DFT results

Compound, Space group, Case, Method, Remark, Result, expt.
CuIn2BiSe2, I-4m2, -, LDA, -, enthalpy of formation -0.19 eV/atom, -
BaYSb, #139, -, r2SCAN, -, mass density 5.292 g cm⁻³; ⟨dNN⟩ 3.381 Å; a-axis lattice constant 4.921 Å; lattice parameter c 18.03 Å; average Sb-site bond length (9 nearest neighbors) 3.474 Å, -
VWCN, #156, -, r2SCAN, -, mass density 11.18 g cm⁻³; ⟨dNN⟩ 2.089 Å; a-axis lattice constant 2.948 Å; lattice parameter c 10.30 Å; average V-site bond length (6 nearest neighbors) 2.093 Å, -
Rb2MgMnF6, Fm-3m, spins ferromagnetic, WC, -, magnetic moment 0.50 μB per atom, -
InScN2, #26, -, PET-OMAD-S (machine-learned potential), -, shear modulus (VRH average) 42.35 GPa; E_VRH 115.1 GPa; Poisson's ratio (Hill) 0.359; longitudinal acoustic velocity (polycrystalline average) 6.047 km/s; S-wave velocity of the polycrystalline material 2.834 km/s; Debye temperature ΘD from the average sound velocity 387.0 K, -
Ruddlesden–Popper K2SrTa2O7, -, -, r2SCAN+rVV10, doubtful: it includes the strain energy of another functional's geometry, enthalpy of formation -3.08 eV/atom, -
C12H14N4O2, #14, -, HSE06+D3, -, computed minimum direct band gap 4.290 eV, -
ScInSe3, #10, -, HSE06, -, enthalpy of formation -1.01 eV/atom, -
FeCo4Ni8, #12, at 8 GPa, PBEsol, -, distance from iron to the furthest atom in its first coordination sphere 2.434 Å; relative volume change -3.142 %, -
OsAl2B2, #127, on the lattice of FeAl2B2, MGGAC, -, density of states within about 0.2 eV of the Fermi energy 0.187 states/eV per atom, -
BaPd2AsSb, #139, +4.5% shear strain between [001] and [110], SG4, -, density of states within about 0.2 eV of the Fermi energy 0.456 states/eV per atom, -
AlNbF8, #38, -, evGW0@r2SCAN, -, computed minimum direct band gap 10.48 eV; median optical transition energy 17.92 eV, -
Ca3NiO4, #167, -, GAM, doubtful: it includes the strain energy of another functional's geometry, enthalpy of formation -1.93 eV/atom, -
Ti6PtIn, #200, at 1.5 GPa, HSE06, -, density of states within about 0.2 eV of the Fermi energy 0.596 states/eV per atom, -
hexagonal Li3Sb, P63/mmc, "+3.6% biaxial strain in the (0001) plane, other dimensions held", rSCAN, -, computed bandgap 0.97 eV, "unstrained Li3Sb (α, Na3As type, P63/mmc): band gap = 1.0 eV (thermal gap, approximate)"
Cu2InGaTe4, #121, -, r2SCAN, -, enthalpy of formation -0.36 eV/atom, -
Zr2B3, #63, +1% uniaxial strain along [001], HSE06, -, density of states within about 0.2 eV of the Fermi energy 0.258 states/eV per atom; ΔE vs. the undeformed cell 1.712 meV per atom; uniaxial tensile stress (negative in compression) 4.875 GPa, -
6H hexagonal perovskite Ba3SrTa2O9, -, at 9 GPa, HSE06, -, mean atomic volume 15.2 Å³/atom, Ba3SrTa2O9 (P63/m) at ambient pressure: volume = 16.35 Å³/atom (diffraction)
H4MnAs3NS6, #146, +2.25% biaxial strain in the (0001) plane, BLYP, -, largest local magnetic moment (spin contribution) 4.469 μB, -
Nb2V3Fe, R-3m, -1.6% biaxial strain in the (0001) plane, PBEsol, -, computed bandgap 0.00 eV, -
Rh2Sn3Pb, #42, -, HSE06, -, lowest ω_opt(Γ) (< 0 if imaginary) 85.74 1/cm, -
AgCNS, C2/c, "-1.5% biaxial strain in the (100) plane, other dimensions held", r2SCAN, -, ⟨dNN⟩ 1.525 Å; shortest bond length from Ag to its first coordination sphere 2.125 Å; distance from silver to the furthest atom in its first coordination sphere 2.125 Å, -
WMo3Se8, #187, "-3% biaxial strain in the (0001) plane, other dimensions held", GW (G₀W₀@r2SCAN), -, computed minimum direct band gap 2.117 eV, -
IrCoZn2, #123, -, PBEsol, doubtful: it relaxed to a cell whose proportions differ from the given one's by over 8%, density of states within about 0.2 eV of the Fermi energy 1.192 states/eV per atom; average vF 2.724 10⁵ m/s; spin polarization ratio near the Fermi energy -64.07 %; largest local magnetic moment (spin contribution) 0.874 μB, -